Simulation summary

Formula	Symmetry	Case	Functional	Computed electronic band gap [eV]	lab value
Sn2SeTe	Pmn21	+1.6% uniaxial strain along [100]	LDA	0.44	-
Ir2Pt2Cu3	C2/m	-	PBEsol	0.00	-
Ag2MgGeS2Se2	Fmm2, No. 42	-	HISS+SOC	1.84	-
AgHF2	P63/mmc	+0.8% biaxial strain in the (0001) plane	HISS	4.66	-
dysprosium copper silicide (DyCu2Si2)	I4/mmm, No. 139	+2% [001] uniaxial strain, lateral dimensions fixed	MS-B86bl	0.00	-
HfGeSeTe3	Cmc21, No. 36	at 2 gigapascals	WC	0.20	-
HfIrSn	P-62m	-	mBEEF	0.00	-
A-lanthanum sesquioxide	-	-	DD-PBE0	5.70	band gap = 5.4 eV (single crystal, optical absorption edge)